Relaxed structures from a DFT study of In on Ti's site in SrTiO3 (Pm-3m)

They can include metastable forms and reference structures, such as a clean host or a free molecule. Learned potentials proposed many of the starting structures, and made any amorphous part.

A periodic cell (InO36Sr12Ti11, charge +1), relaxed in r2SCAN with forces of up to 0.19 eV/Å left:
60
Lattice="3.9067 7.8133 3.9067 3.9067 3.9067 -7.8133 -3.9067 7.8133 -3.9067" pbc="T T T"
Ti 1.912 9.754 -9.781
O -0.024 9.863 -9.758
Sr 3.803 7.915 -7.819
O 1.822 9.826 -7.761
Sr -0.042 11.723 -7.828
Sr 3.933 15.638 -7.782
O 1.734 13.601 -7.73
O 3.832 5.728 -6.202
O 5.678 7.889 -5.989
Ti -2.139 9.752 -5.988
O 3.892 13.541 -6.028
Ti 1.976 5.855 -5.92
O 2.031 7.823 -5.904
O 3.883 9.923 -5.862
Ti 1.933 13.674 -5.875
Ti 5.787 13.659 -5.862
O 2.068 15.614 -5.887
O -0.014 5.985 -5.754
Ti 2.059 9.796 -5.801
O 1.809 11.703 -5.771
O 5.729 15.606 -5.79
O -0.126 9.629 -5.614
O -0.982 9.739 -4.36
Sr 7.751 11.611 -3.954
O 2.08 5.875 -3.925
Sr 0.138 7.64 -3.86
Sr 3.903 7.804 -3.885
O 1.962 9.706 -3.892
O 5.876 9.768 -3.937
Sr 3.898 11.723 -3.901
Sr 0.128 11.852 -3.868
O 5.617 13.624 -3.923
O 2.049 13.72 -3.89
Sr 3.887 15.599 -3.913
O -1.809 7.722 -2.133
O 2.017 3.885 -2.003
O -0.013 5.729 -1.974
Ti 1.966 5.816 -1.95
O 3.942 9.619 -2.006
In -1.928 9.761 -1.974
Ti 5.835 9.76 -2.022
O 2.113 11.722 -2.023
O -0.011 13.554 -1.994
O 1.863 7.804 -1.926
Ti 1.973 9.76 -1.933
O 5.725 11.7 -1.921
Ti 1.998 13.679 -1.947
O 1.761 15.629 -1.914
O 3.889 5.942 -1.817
O 0.12 9.919 -1.754
O -0.001 2.066 -1.655
Sr 3.874 7.78 -0.051
O 1.887 5.887 -0.018
Sr 0.01 7.797 -0.043
O 5.817 9.716 0.003
O 2.165 9.815 0.038
Sr 3.881 11.76 -0.047
O 1.887 13.547 -0.005
Ti 2.002 5.859 1.901
O 2.072 7.821 1.917

A periodic cell (InO78Sr26Ti25, charge +1), relaxed in r2SCAN:
130
Lattice="11.72 3.9067 0 0 11.72 -3.9067 3.9067 0 11.72" pbc="T T T"
O 5.874 13.652 -3.888
O 2.088 11.636 -2.157
O 1.875 7.816 -1.951
O 3.93 9.642 -1.973
Ti 1.946 9.748 -1.964
Ti 9.767 9.778 -1.959
O 9.852 11.721 -1.953
O 7.851 13.581 -1.982
Ti 5.879 9.75 -1.924
O 7.83 9.836 -1.898
O 5.812 11.703 -1.928
Ti 9.754 13.669 -1.95
O 11.725 13.741 -1.925
Sr 7.829 3.909 0.016
Sr 4.019 4.084 0.031
O 1.888 5.938 -0.023
O 5.987 5.894 0.005
O 9.511 5.854 -0.003
Sr 3.915 7.835 0.015
Sr 7.81 7.834 0.026
Sr 11.652 7.935 0.001
O 5.837 9.745 0.006
O 1.956 9.83 0
O 9.825 9.803 0.011
Sr 3.93 11.691 0
Sr 7.824 11.717 0
Sr 11.718 11.742 0.007
O 9.748 13.664 0.031
O 11.662 5.794 1.583
O 1.894 3.996 1.78
Ti 5.874 1.958 1.939
O 5.987 3.927 1.921
O 3.926 5.85 1.885
Ti 1.972 5.885 1.937
Ti 9.796 5.864 1.922
O 2.022 7.843 1.94
O 7.819 9.723 1.932
O 5.937 11.735 1.933
In 1.98 1.951 1.957
O 9.693 3.906 1.973
Ti 5.914 5.878 1.97
O 5.816 7.833 1.987
O 9.845 7.833 1.955
Ti 1.95 9.771 1.958
O 3.906 9.849 1.965
Ti 5.875 9.77 1.969
Ti 9.78 9.78 1.963
O 11.72 9.881 2.01
O 9.679 11.741 1.999
O 11.7 13.613 2.011
Ti 9.733 13.676 1.97
O 7.827 5.962 2.116
O 4.032 2.064 2.155
Sr 3.882 11.674 3.846
O 6.02 1.987 3.918
Sr 3.942 3.948 3.926
Sr 7.837 3.92 3.893
Sr 11.695 3.865 3.939
O 2.02 5.845 3.896
O 5.762 5.818 3.909
O 9.975 5.865 3.905
Sr 3.937 7.805 3.89
Sr 7.842 7.831 3.913
Sr 11.723 7.85 3.922
O 5.88 9.809 3.903
O 9.734 9.771 3.915
Sr 7.817 11.687 3.887
Sr 11.741 11.71 3.899
O 13.674 13.651 3.919
O 1.722 1.93 4.018
O 9.624 13.685 3.994
O 3.915 1.879 5.73
O 7.831 5.781 5.74
Ti 5.858 1.966 5.781
O 5.956 7.809 5.782
O 3.906 9.649 5.837
O 11.725 9.689 5.801
Ti 13.741 13.658 5.846
O 7.808 2.056 5.936
O 5.771 3.913 5.9
O 9.855 3.911 5.874
O 13.6 3.909 5.936
Ti 5.891 5.883 5.851
Ti 9.804 5.868 5.855
Ti 13.677 5.865 5.879
O 3.906 5.956 5.93
O 9.701 7.814 5.856
O 13.757 7.827 5.882
Ti 5.888 9.773 5.867
O 7.817 9.848 5.882
Ti 9.807 9.765 5.856
Ti 13.695 9.773 5.853
O 5.714 11.721 5.879
O 9.837 11.726 5.878
O 13.567 11.717 5.866
Ti 9.893 13.684 5.897
O 11.721 13.76 5.854
O 11.724 5.94 6.094
O 5.764 1.928 7.816
Sr 11.727 3.902 7.793
Sr 3.885 3.978 7.775
Sr 7.811 3.956 7.79
O 5.958 5.904 7.802
O 9.623 5.85 7.821
Sr 3.922 7.801 7.827
Sr 7.822 7.799 7.814
Sr 11.729 7.839 7.827
O 5.839 9.666 7.781
O 9.831 9.752 7.817
O 13.615 9.768 7.818
Sr 7.933 11.531 7.845
Sr 11.755 11.702 7.837
O 13.702 13.672 7.809
Sr 15.573 15.52 7.801
O 13.894 5.887 7.868
Ti 5.678 1.96 9.637
O 11.725 5.765 9.593
O 5.874 3.905 9.739
O 3.907 5.804 9.692
Ti 9.765 5.87 9.746
O 9.692 3.904 9.814
O 13.769 3.899 9.765
Ti 5.856 5.869 9.777
Ti 13.616 5.86 9.777
O 9.884 7.799 9.76
O 13.614 7.814 9.799
O 7.819 5.934 9.868
O 7.706 1.873 9.977
O 3.914 2.024 10.098
O 6.88 1.939 11.237

A periodic cell (InO36Sr12Ti11, charge +1), relaxed in HSE06:
60
Lattice="3.9067 7.8133 3.9067 3.9067 3.9067 -7.8133 -3.9067 7.8133 -3.9067" pbc="T T T"
O -0.023 9.834 -9.752
Ti 1.907 9.761 -9.787
Sr 3.794 7.91 -7.831
O 1.839 9.806 -7.759
Sr -0.039 11.716 -7.822
O 1.75 13.623 -7.707
O 3.825 5.745 -6.175
Ti -2.142 9.748 -6.002
O 3.899 13.57 -6.001
Ti 1.983 5.858 -5.922
O 2.011 7.82 -5.884
O 3.878 9.889 -5.855
Ti 1.928 13.676 -5.868
Ti 5.78 13.655 -5.866
O 2.037 15.611 -5.858
O -0.024 5.968 -5.762
Ti 2.079 9.797 -5.806
O 1.837 11.701 -5.781
O 5.757 15.605 -5.811
O -0.135 9.651 -5.624
O -0.955 9.737 -4.417
O 2.064 5.863 -3.921
Sr 0.138 7.642 -3.857
Sr 3.886 7.809 -3.872
O 1.964 9.724 -3.892
O 5.885 9.745 -3.932
Sr 7.74 11.612 -3.949
Sr 3.899 11.728 -3.896
Sr 0.136 11.846 -3.867
O 5.639 13.646 -3.916
O 2.042 13.7 -3.883
Sr 3.892 15.602 -3.925
O -1.842 7.72 -2.113
O 1.99 3.894 -1.992
O -0.015 5.755 -1.971
Ti 1.96 5.806 -1.951
O 3.946 9.652 -2.005
Ti 5.828 9.758 -2.032
O 2.084 11.723 -1.996
O -0.022 13.577 -2
Ti 2.004 13.689 -1.95
O 1.898 7.806 -1.946
In -1.932 9.762 -1.944
Ti 1.963 9.762 -1.939
O 5.745 11.7 -1.945
O 1.773 15.625 -1.936
O 3.887 5.912 -1.817
O 0.125 9.885 -1.772
O 0.008 2.043 -1.668
Sr 3.864 7.779 -0.059
O 1.88 5.907 -0.016
Sr 0.025 7.793 -0.037
O 5.816 9.741 0.004
O 2.146 9.793 0.041
Sr 0.04 11.734 0.028
Sr 3.875 11.761 -0.049
O 1.884 13.573 -0.004
O 1.807 3.983 1.8
Ti 2.013 5.845 1.895
O 2.041 7.818 1.938

A periodic cell (InO36Sr12Ti11, charge +1), relaxed in DD-RSH-CAM with forces of up to 0.13 eV/Å left:
60
Lattice="3.9067 7.8133 3.9067 3.9067 3.9067 -7.8133 -3.9067 7.8133 -3.9067" pbc="T T T"
O -0.021 9.822 -9.754
Ti 1.91 9.763 -9.787
In 1.974 13.669 -9.736
Sr 3.791 7.906 -7.832
O 1.847 9.799 -7.758
Sr -0.037 11.721 -7.823
O 1.767 13.62 -7.691
O 3.82 5.755 -6.147
Ti -2.14 9.748 -6.015
O 3.903 13.586 -5.978
Ti 1.977 5.857 -5.916
O 2.003 7.821 -5.88
O 3.881 9.875 -5.859
Ti 1.932 13.673 -5.858
Ti 5.786 13.655 -5.864
O 2.02 15.61 -5.857
O -0.028 5.962 -5.772
Ti 2.086 9.794 -5.807
O 1.851 11.695 -5.778
O 5.768 15.606 -5.819
O -0.141 9.662 -5.639
O -0.959 9.741 -4.443
O 2.05 5.864 -3.92
Sr 0.136 7.651 -3.858
Sr 3.883 7.805 -3.865
O 1.968 9.725 -3.894
O 5.885 9.749 -3.929
Sr 7.733 11.616 -3.944
Sr 3.901 11.731 -3.891
Sr 0.138 11.84 -3.864
O 2.031 13.695 -3.88
O 5.66 13.653 -3.916
Sr 3.896 15.595 -3.933
O -1.858 7.717 -2.1
O 1.973 3.895 -2.005
O -0.015 5.767 -1.967
Ti 1.958 5.806 -1.951
O 3.945 9.665 -2.004
Ti 5.831 9.755 -2.03
O 2.072 11.726 -1.988
O 5.755 11.7 -1.951
O -0.025 13.588 -1.997
Ti 1.993 13.693 -1.95
O 1.911 7.803 -1.947
Ti 1.967 9.763 -1.941
O 1.779 15.626 -1.949
O 3.887 5.895 -1.824
O 0.129 9.869 -1.79
O 0.009 2.032 -1.691
Sr 3.859 7.773 -0.062
Sr 3.872 11.766 -0.052
O 1.885 5.899 -0.016
Sr 0.034 7.795 -0.033
O 5.818 9.744 -0.005
O 2.127 9.788 0.039
Sr 0.045 11.733 0.025
O 1.889 13.585 -0.004
O 1.824 3.986 1.812
Ti 2.008 5.844 1.9
O 2.029 7.818 1.938

A periodic cell (InO36Sr12Ti11, charge +1), relaxed in r2SCAN with forces of up to 0.24 eV/Å left:
60
Lattice="3.9067 7.8133 3.9067 3.9067 3.9067 -7.8133 -3.9067 7.8133 -3.9067" pbc="T T T"
Ti 1.91 9.747 -9.788
O -0.026 9.827 -9.758
Sr 3.803 7.918 -7.828
O 1.821 9.806 -7.757
Sr -0.035 11.724 -7.829
O 1.743 13.639 -7.721
O 3.823 5.755 -6.199
Ti -2.134 9.756 -5.99
O 3.898 13.574 -6.019
Ti 1.966 5.858 -5.92
O 2.01 7.822 -5.882
O 3.88 9.886 -5.852
Ti 1.932 13.673 -5.87
Ti 5.799 13.657 -5.858
O 2.034 15.613 -5.851
Ti 2.051 9.792 -5.803
O 1.837 11.704 -5.792
O 5.758 15.604 -5.812
O -0.019 5.955 -5.75
O -0.12 9.658 -5.623
O -0.953 9.736 -4.379
Sr 7.749 11.609 -3.953
O 2.078 5.851 -3.92
Sr 0.138 7.632 -3.862
Sr 3.896 7.81 -3.89
O 1.96 9.735 -3.892
O 5.884 9.727 -3.935
Sr 3.9 11.72 -3.901
Sr 0.123 11.852 -3.865
O 5.609 13.649 -3.918
O 2.053 13.696 -3.884
Sr 3.88 15.605 -3.916
O -1.85 7.716 -2.126
O 1.989 3.885 -1.965
O -0.015 5.758 -1.975
O 1.901 7.801 -1.957
O 3.942 9.654 -2.006
In -1.928 9.761 -1.971
Ti 5.835 9.754 -2.017
O 2.082 11.723 -2
O 5.755 11.699 -1.954
O -0.014 13.587 -2.003
Ti 1.962 5.814 -1.946
Ti 1.974 9.757 -1.941
Ti 1.993 13.686 -1.944
O 1.792 15.637 -1.926
O 3.891 5.914 -1.813
O 0.126 9.876 -1.745
O 0.007 2.038 -1.649
Sr 3.874 7.778 -0.051
O 1.885 5.936 -0.018
Sr 0.009 7.801 -0.038
O 5.814 9.746 0.005
O 2.164 9.785 0.041
Sr 0.022 11.722 0.013
Sr 3.882 11.755 -0.049
O 1.88 13.556 -0.004
O 1.816 3.985 1.772
Ti 1.994 5.86 1.897
O 2.035 7.82 1.952
